At the LDA level, Lu1 Ni2 Sb2 Y1 (space group P-4m2) (remark: doubtful: the gap is so narrow that the bands may be inverted) shows a hole effective mass m_h* harmonically averaged over directions of 0.235 mₑ.

At the HSE06+D3(BJ)-ATM level, wurtzite-stannite Ag2ZnSnS4 shows a computed largest E_g near the Fermi energy of 1.489 eV and a computed HOMO-LUMO gap of 1.489 eV.

At the PET-OMat-S (machine-learned potential) level, Nb1 W1 (space group Cmmm) shows an E_f of -0.03 eV per atom.

According to PBEsol, Ge2 N4 Sn1 (space group R3m) has an elastic Debye temperature θ_D of 633.2 K.

According to PBEsol, Cd3F2Br4 (space group I4/mmm) has an E_f of -1.23 eV per atom.

At the r2SCAN level, a slab model of the (001) surface of Co2 Fe1 (~8 Å thick ({0001} of the parent hexagonal lattice), outermost Fe replaced by Ru) shows a net magnetic moment μ of 1.72 μB per atom.

According to SevenNet-0 (machine-learned potential), a neutral Cd-on-Te antisite (site 1 of 6) in PbCdTe2 (space group P1) (24-atom cell, from the pure elements) has a formation energy of 0.99 eV.

According to WC, the (100) surface of HfZrO4 (space group P21) (15.3 Å film) has an IP of 7.10 eV.

According to RPBE, the (11-20) facet of La1 Lu1 O6 Y2 (space group P3m1) (thickness t = 7.4 Å) has an IP of 3.85 eV.

According to PBEsol, the (100) facet of Al2 La1 O6 Sc1 (space group Imm2) (thickness t = 10.6 Å) (remark: doubtful: the cells may differ in a second way, such as a distortion that only some of them made, so their differences needn't come from the stated change) has an E_surf of 1.25 J/m^2.

According to rev-vdW-DF2, Bi substituting for Te (site 1 of 3) in Mo2SeTe3 (space group P3m1) (1 in 12) has a substitution energy E_sub of 1.34 eV.

According to PBE, a neutral native O interstitial in Nb1 O5 Ta1 (space group Pmm2) (28 atoms per supercell) has a maximum atomic displacement in the host lattice of 0.240 angstrom.

At the PW91 level, a neutral Ga vacancy (site 1 of 3) in InGa3Al2N6 (space group P3m1) (36-atom cell) (remark: doubtful: the moment doesn't fit the electron count, so bands are partly filled on this k-mesh) shows a net μ_spin per cell of 2.75 μB and a largest on-site spin moment of 0.281 μB.

At the PBE level, Nb1 Ru2 Ti1 (space group P4/mmm) (remark: doubtful: it includes the strain energy of another functional's geometry) shows an E_f of -0.47 eV per atom.

According to LDA, HfTiO4 (space group P21/c) (remark: doubtful: it includes the strain energy of another functional's geometry) has an E_f of -3.64 eV per atom. Experimentally, HfTiO4 (orthorhombic alpha-PbO2 type, disordered, Pbcn) has a formation enthalpy of -2034 kJ/mol (powder, 298 K, oxide-melt solution calorimetry with tabulated oxide enthalpies).

At the HSE06@PBE level, the (110) facet of cubic AlN (space group F-43m) (thickness t = 6.2 Å) shows an IP of 6.69 eV. Measurements on AlN (P63mc) find an ionisation energy of 9.5 eV (air-exposed epitaxial film, unchanged after sputter and anneal, synchrotron ARUPS).

At the r2SCAN level, Cs2LiInCl6 (space group R-3m) shows a lattice parameter a of 7.336 angstrom, a c-axis lattice parameter of 36.29 angstrom, a density of 3.536 g/cm3, an average nearest-neighbor distance ⟨d_NN⟩ of 2.762 angstrom and a mean interatomic distance between cesium and its 12 nearest neighbouring atoms of 3.696 angstrom. As measured, it has a = 7.318, c = 36.24 Å (diffraction).

According to r2SCAN+D3(BJ), Cd substituting for Hg in HgSe (space group P3221) (1 in 12) has a substitution energy E_sub of -0.74 eV.

According to PBEsol, ZnCd3O4 (space group Pm-3m) has a density of 7.836 g/cm3, an average nearest-neighbor distance ⟨d_NN⟩ of 2.312 angstrom, a lattice parameter a of 4.624 angstrom, a mean interatomic distance between cadmium and its 6 nearest neighbouring atoms of 2.312 angstrom and a mean interatomic distance between zinc and its 6 nearest neighbouring atoms of 2.312 angstrom.

According to r2SCAN, Ca1 Se4 Y2 (space group Fd-3m) has a lattice parameter a of 11.99 angstrom, a density of 4.118 g/cm3, an average nearest-neighbor distance ⟨d_NN⟩ of 2.833 angstrom and a mean interatomic distance between calcium and its 4 nearest neighbouring atoms of 2.817 angstrom. When Ca1 Se4 Y2 (Yb3Se4 type) is measured, the density is 4.47 g/cm³ (X-ray).

According to PBEsol, a neutral native Si interstitial in Ge1 Si11 (space group Cm) (36 atoms per supercell) has a maximum atomic displacement in the host lattice of 0.098 angstrom.

According to PET-OMat-S (machine-learned potential), the (110) facet of Al1 Ni1 Ru1 Ti1 (space group P4mm) (thickness t = 8.6 Å) has an E_surf of 1.89 J/m^2.

According to rev-vdW-DF2, Br2 Mo1 O2 (space group Cc) has a volume of 22.5 Å³/atom.

According to r2SCAN+rVV10, the (110) facet of Nb1 O4 V1 (space group I4_1md) (thickness t = 4.7 Å) has an E_vac − E_CBM of 4.79 eV.